DFT results

* CuLaSrS3 (No. 62): r2SCAN average volume per atom 22.3 A^3/atom
* AlCd2AgO4 (No. 121): r2SCAN average volume per atom 14.3 A^3/atom
* NaSr7Ag8As8O32 (No. 8): HSE06 average volume per atom 15.1 A^3/atom
* Hf4Ni3Rh (Pmm2): r2SCAN average volume per atom 16.4 A^3/atom
* Mn16Si15O48C (No. 1): r²SCAN+U average volume per atom 11.5 A^3/atom
* MnAg24Sb7O32 (No. 5): r2SCAN average volume per atom 13.7 A^3/atom
* Ga3PdSr (No. 63): r2SCAN average volume per atom 20.1 A^3/atom
* Ag5IrSc6 (No. 65): r2SCAN average volume per atom 19.3 A^3/atom
* Y3ZrO6 (R-3): r2SCAN average volume per atom 14.5 A^3/atom
* Ba2SiTe2S2 (P21/m): r²SCAN+rVV10 average volume per atom 31.4 A^3/atom
* Ga2Pt2Mg (No. 164): r2SCAN average volume per atom 16.9 A^3/atom
* GaHg2CuS4 (No. 31): r²SCANh average volume per atom 21.9 A^3/atom
* InNi2BiO6 (No. 146): r²SCAN+rVV10 average volume per atom 11.3 A^3/atom
* NdP3O9·3H2O (No. 174): r2SCAN average volume per atom 10.6 A^3/atom
* Ga2SO9TeH2 (No. 11): r²SCAN+D4 average volume per atom 11.3 A^3/atom; vs expt.: volume = 11.27 Å³/atom (100 K, diffraction)
* Ga2InSb3 (No. 9): r²SCAN+rVV10 average volume per atom 30.4 A^3/atom